First-principles data

PbZnSSe in R3m; PET-OMAD-S (machine-learned potential); cell volume per atom 21.6 A^3/atom
tetragonal Bi$_{2}$TaNb$_{3}$Ge$_{4}$Sb$_{2}$ in I4mm, No. 107; DFT (PBEsol); cell volume per atom 19.3 A^3/atom
hexagonal Ti$_{2}$Sn in P6$_{3}$/mmc, No. 194; DFT (PBE); cell volume per atom 18.6 A^3/atom; vs lab value: volume 17.81 Å³/atom (diffraction)
CsCl-type PdAl; DFT (PBE); cell volume per atom 14.6 A^3/atom